Calculated properties

In experiments on bulk Lu2O3 (Ia-3), the band gap is 5.5 eV.
Q: What does rSCAN give for the (0001) face of hexagonal lutetium sesquioxide (5.7 Å thick layer)?
A: The theoretical minimum direct band gap is 4.250 eV.

As measured, bulk GaP (F-43m) has a smallest direct gap of 2.8 eV.
Q: What does rSCAN give for the (110) face of gallium monophosphide (13.6 Å thick layer)?
A: The theoretical minimum direct band gap is 1.982 eV.

Experiment gives bulk ZnGeP2 (I-42d) a smallest direct gap of 2.39 eV (300 K, reflectance spectra).
Task: estimate the GLLB-SC result for the (110) face of chalcopyrite zinc germanium diphosphide in I-42d (5.8 Å thick layer).
Answer: theoretical minimum direct band gap 0.896 eV

When AlSb (F-43m) is measured, the smallest direct gap is 2.22 eV.
Q: What does RPBE give for aluminium antimonide?
A: The theoretical minimum direct band gap is 1.604 eV.

Q: What does HSE give for the (11-20) face of InBNP in R3m (5.1 Å thick layer)?
A: The theoretical minimum direct band gap is 0.876 eV.

As measured, bulk CdCl2 (R-3m) has a band gap of 6.4 eV (single crystal, near-normal-incidence reflectance).
Q: What does r²SCAN give for an isolated sheet of cadmium dichloride in R-3m (2-layer-thick film)?
A: The theoretical minimum direct band gap is 4.444 eV.

Q: What does optB88-vdW give for an isolated sheet of W3MoS6Se2 in Cm (1 monolayer)?
A: The theoretical minimum direct band gap is 1.759 eV.

Experiment gives bulk Sn3N4 (γ, spinel, Fd-3m) a band gap of 1.55 eV.
Task: estimate the r²SCAN result for the (0001) surface of β-Sn3N4 in P63/m (5.2 Å film).
Answer: theoretical minimum direct band gap 0.332 eV